First-principles data

GGA-PBE run on Cu2Al3 in P-3m1, (10-10) surface, 10.8 Å film finished: average nearest-neighbor distance = 2.475 Å, distance between the top and bottom atomic planes of the slab = 9.644 Å, min. internuclear distance = 2.452 Å
DFT-LDA run on WMoB4 in R3m finished: ΔEf = -0.44 eV atom⁻¹
HSEsol run on (110)-oriented alpha-tin monosulfide surface in #62, 7.6 Å film finished: conduction band minimum below the vacuum level = 4.07 eV [experiment: SnS (Pnma): electron affinity 3.65 eV (single crystal, 300 K, XPS and IPES)]
GGA-PBE run on GeSiSn in #156, neutral Ge monovacancy (next to 3 Ge and 1 Si), 36-atom cell (remark: doubtful) finished: net spin magnetization integrated over the cell = 0.437 μB, maximum spin magnetic moment on a single atom = 0.044 μB
SevenNet-l3i5 (machine-learned potential) run on BiLi2NbO6 in #148 finished: lowest optical-branch frequency at the BZ center (negative for an imaginary mode) = 112.2 1/cm
GGA-PBE run on ZrTaB2 in R-3m, (10-10) surface, 5.8 Å film finished: density of electronic states g(E) within roughly 0.2 eV on either side of the Fermi level = 0.654 states/eV per atom
DFT-LDA run on AsB3GaN3 in #8, free-standing 2D crystal, 1 layer finished: cleavage energy Ecl = 0.24 J m-2
GGA-PBEsol run on FeMn, film with its surfaces parallel to the (101) planes, about 8 Å thick ({111} on the underlying cubic axes), with Co for the outermost Mn (remark: doubtful: the cells may be in different spin or electronic states, so their differences needn't come from the stated change) finished: net spin moment = 0.74 Bohr magnetons per atom
GGA-PBE run on (10-10)-oriented C2SiW surface in #186, 13.4 Å film finished: work function φ = 4.38 eV
GGA-PBEsol run on MoReSe4, sheet finished: work function φ = 4.32 eV
DFT-LDA run on In4S2SeTe in #8, free-standing 2D crystal, 1 layer (remark: doubtful) finished: ionization potential (IP) = 5.67 eV
MACE-MPA-0 (machine-learned potential) run on (001)-oriented AgKO3Si surface in #15, 5.0 Å film finished: E_surf = 0.03 J m-2
GGA-PBEsol run on (010)-oriented AlCu surface in #11, 5.4 Å film finished: computed band gap = 0.00 eV [experiment: bulk AlCu (C2/m): band gap 0 eV (metallic, no gap)]
PBE+D3(BJ) run on MoS2Te2W in #156 finished: a = 3.313 Å, unit-cell parameter c = 12.78 Å
DFT-LDA run on GeSi2Sn in #115, Sn-site Bi, under +0.75% of biaxial strain in the (001) plane, 1 in 8 (remark: doubtful: it includes the strain energy of another functional's geometry) finished: ΔE_sub = 1.02 eV
MACE-MPA-0 (machine-learned potential) run on B11 CuTi finished: volume = 14.4 A^3/atom [experiment: volume 14.22 Å³/atom (diffraction)]